{"formula": "CaO₅V₂", "sg": "Pmmn, no. 59", "xc": "PBEsol+U", "wavenumber of the highest-lying longitudinal polar phonon [1/cm]": 997}
{"formula": "CaGe2O5", "sg": "P-1", "xc": "r²SCAN", "mean on-site interatomic force constant (IFC) for Ca [N/m]": 134, "mean on-site interatomic force constant (IFC) for Ge [N/m]": 502, "mean on-site interatomic force constant (IFC) for O [N/m]": 266}
{"formula": "monoclinic CuF₂", "xc": "r²SCAN", "vib. free energy (50 K) [meV atom⁻¹]": 50, "vib. free energy (100 K) [meV atom⁻¹]": 48, "vib. free energy (200 K) [meV atom⁻¹]": 36, "vib. free energy (298 K) [meV atom⁻¹]": 14, "vib. free energy (600 K) [meV atom⁻¹]": -90, "vib. free energy (1000 K) [meV atom⁻¹]": -285}
{"formula": "Ga₃LaO₇Sr", "sg": "Cmm2, no. 35", "case": "mobile electrons", "xc": "r2SCAN with spin–orbit coupling", "Seebeck coefficient S at T = 900 K and doping concentration 1e+18 cm⁻³ [uV/K]": -521, "Seebeck coefficient S at T = 900 K and doping concentration 1e+19 cm⁻³ [uV/K]": -325, "Seebeck coefficient S at T = 900 K and doping concentration 1e+20 cm⁻³ [uV/K]": -146}
{"formula": "BaCdO₂", "sg": "Pnma, no. 62", "xc": "r²SCAN", "rms displacement of Ba along the a axis at 298 K [angstrom]": 0.086, "root mean square displacement (RMSD) of Ba along the crystallographic b axis at 298 K [angstrom]": 0.082, "root mean square atomic displacement (Ba, ∥ c, 298 K) [angstrom]": 0.086, "rms displacement of Cd along the a axis at 298 K [angstrom]": 0.085, "root mean square displacement (RMSD) of Cd along the crystallographic b axis at 298 K [angstrom]": 0.089, "root mean square atomic displacement (Cd, ∥ c, 298 K) [angstrom]": 0.080}
{"formula": "Bi₂O₇Pt₂", "sg": "Fd-3m, no. 227", "case": "holes in the valence band", "xc": "r2SCAN with spin–orbit coupling", "remark": "The undoped crystal's own electrons and holes change the coefficient by 10 μV/K or more up to 10¹⁸ per cm³ at 600 K and up to 10¹⁹ at 900 K, and the second set's often at heavier doping and lower temperature too. Those values hang on the gap, and on giving electrons and holes the same relaxation time. r2SCAN usually makes a gap too narrow. HSE06 gives these bands a gap of 1.83 eV", "Seebeck coefficient S at T = 900 K and doping concentration 1e+18 cm⁻³ [uV/K]": 255, "Seebeck coefficient S at T = 900 K and doping concentration 1e+19 cm⁻³ [uV/K]": 384, "Seebeck coefficient S at T = 900 K and doping concentration 1e+20 cm⁻³ [uV/K]": 285, "Seebeck coefficient S at T = 900 K and doping concentration 1e+21 cm⁻³ [uV/K]": 123}
{"formula": "CrLaO₆Sb", "sg": "Cc, no. 9", "xc": "r2SCAN+U and HSE06", "stiffness coefficient c11 [GPa]": 255, "stiffness coefficient c12 [GPa]": 133, "stiffness coefficient c13 [GPa]": 91.3, "stiffness coefficient c22 [GPa]": 262, "stiffness coefficient c23 [GPa]": 95.6, "stiffness coefficient c33 [GPa]": 176}
{"formula": "MgSn(AsO4)2", "sg": "C2/m", "case": "at 300 K", "xc": "r²SCAN", "100 × F_cubic/F_harmonic at classical thermal displacements": 15, "percentage of the inverse lifetime of heat-carrying phonons due to four-phonon collisions": 5, "tunnelling contribution as a percentage of thermal conductivity": 3}
{"formula": "MnO₁₁P₄", "sg": "P2₁/c, no. 14", "xc": "r2SCAN+U and HSE06", "static εr": 5.1}
{"formula": "MoTe2", "sg": "P-6m2", "xc": "r²SCAN", "ordinary index of refraction no (E ⊥ c)": 4.112, "refractive index for light polarized along the c axis": 2.280, "expt.": "MoTe2 (2H, P63/mmc): refractive index = 4.84 (at 1550 nm, in the basal plane, spectroscopic ellipsometry), refractive index = 3.3 (at 1550 nm, along c, spectroscopic ellipsometry)"}
{"formula": "Cr4AlB6", "sg": "Cmmm", "xc": "r²SCAN", "rms displacement of B along the a axis at 298 K [angstrom]": 0.055, "root mean square displacement (RMSD) of B along the crystallographic b axis at 298 K [angstrom]": 0.057, "root mean square atomic displacement (B, ∥ c, 298 K) [angstrom]": 0.064}
{"formula": "Be₂MgTe₃", "sg": "Cc, no. 9", "xc": "HSE06", "optical dielectric constant": 6.19, "RI": 2.49, "refractive index anisotropy (Δn)": 0.014, "R (below Eg)": 0.182, "electronic dipole polarizability [Å³ per formula unit]": 23.3}
{"formula": "BaSrCa2Te4", "sg": "P2/m", "xc": "r2SCAN+rVV10", "rms displacement of Ca along the a axis at 298 K [angstrom]": 0.115, "root mean square displacement (RMSD) of Ca along the crystallographic b axis at 298 K [angstrom]": 0.113, "root mean square atomic displacement (Ca, ∥ c, 298 K) [angstrom]": 0.111, "rms displacement of Te along the a axis at 298 K [angstrom]": 0.106, "root mean square displacement (RMSD) of Te along the crystallographic b axis at 298 K [angstrom]": 0.105, "root mean square atomic displacement (Te, ∥ c, 298 K) [angstrom]": 0.105}
{"formula": "OTeTh", "sg": "P4/nmm, no. 129", "xc": "r2SCAN+rVV10", "mean on-site interatomic force constant (IFC) for Th [N/m]": 191, "mean on-site interatomic force constant (IFC) for O [N/m]": 118, "mean on-site interatomic force constant (IFC) for Te [N/m]": 106}
{"formula": "La2N2Se", "sg": "C2/c", "case": "electrons", "xc": "HSE06 with spin–orbit coupling", "peak relaxation-time-normalized power factor at room temperature [×10¹⁰ W/(m K² s)]": 20, "peak relaxation-time-normalized power factor at 600 K [×10¹⁰ W/(m K² s)]": 52, "peak relaxation-time-normalized power factor at 900 K [×10¹⁰ W/(m K² s)]": 75}
{"formula": "O₄SnZr", "sg": "Cmmm, no. 65", "case": "temp. 600 K", "xc": "r²SCAN", "a-axis phonon thermal conductivity κph [W/m·K]": 11, "phonon thermal conductivity along b [W/m·K]": 12, "κ_lat (c axis) [W/m·K]": 18}